HSE03+SOC run on Sn₄PdAu₂ (space group R-3m, no. 166) finished: computed VBM–CBM gap = 0.00 eV
GFN1-xTB (tight binding) run on W₃TaS₅Se₃ (space group Cm, no. 8), -2% biaxial strain parallel to (100) finished: D(E) averaged from about 0.4 eV below to about 0.4 eV above EF = 0.421 states/eV per atom
r2SCAN run on Zn₂Cd₅Se₇ (space group R3m, no. 160), +1% biaxial strain parallel to (0001) finished: cell volume per atom = 27.4 Å3/atom
WC run on Sc₂SbPO₆ (space group R3m, no. 160) finished: harmonic average of the effective mass of holes over crystal directions = 4.203 mₑ
r2SCAN run on W₂NbCN₂ (space group Amm2, no. 38), uniaxial strain ∥ [100]: -2% finished: cell volume per atom = 10.4 Å3/atom
PBEsol+DMFT run on Co4N (space group Pm-3m), at 8 GPa finished: computed VBM–CBM gap = 0.00 eV
PBEsol run on CrCu₂Cs₂Te₄ (space group C2/m, no. 12) finished: computed VBM–CBM gap = 0.00 eV
vdW-DF run on Bi₂Pd₃Se₂ (space group C2/m, no. 12) finished: computed VBM–CBM gap = 0.00 eV [lab value: band gap = 0 eV (a metal, no gap)]
GLLB-SC run on PdSrCl₆ (space group R-3, no. 148) finished: computed VBM–CBM gap = 2.66 eV
PBEsol run on Nb2MoO8 (space group Cmm2) finished: cell volume per atom = 13.9 Å3/atom
PET-OMat-S (machine-learned potential) run on Au2CdGeS4 (space group Pmn21) (remark: without LO-TO splitting) finished: highest Γ-point phonon frequency = 359 cm⁻¹
HSE06 run on MgNa₂Br₂Cl₂ (space group I4/mmm, no. 139) finished: electron band mass = 0.35 mₑ
PET-OMat-S (machine-learned potential) run on Rb2AuBi (space group Cmcm) finished: Hill shear modulus = 6.27 GPa, Hill-averaged Young's modulus = 16.44 GPa, Hill-averaged Poisson ratio = 0.310, isotropic aggregate VP = 1.989 km/s, isotropic aggregate VS = 1.043 km/s, Debye temperature from elastic constants = 100.3 K
PBEsol run on CoMnVS4 (space group Cm), spins 120° spiral finished: net magnetic moment μ = 0.00 μ_B/atom
PET-OMat-S (machine-learned potential) run on AgLi₃I₄ (space group Amm2, no. 38) (remark: without LO-TO splitting) finished: highest Γ-point phonon frequency = 304 cm⁻¹
r2SCAN run on AlNi₅Nb₂ (space group Pmmm, no. 47) finished: computed VBM–CBM gap = 0.00 eV